How well do first-principles methods describe TiNiSi-type LaPtSn (Pnma)?

Volume. Experiment gives 23.63 Å³/atom (diffraction). Calculations give 23.83 Å³/atom with r2SCAN+rVV10, 24.41 Å³/atom with PET-OMat-S (machine-learned potential), 24.17 Å³/atom with DFT-r2SCAN, 24.46 Å³/atom with DFT-PBE and 23.38 Å³/atom with DFT-PBEsol.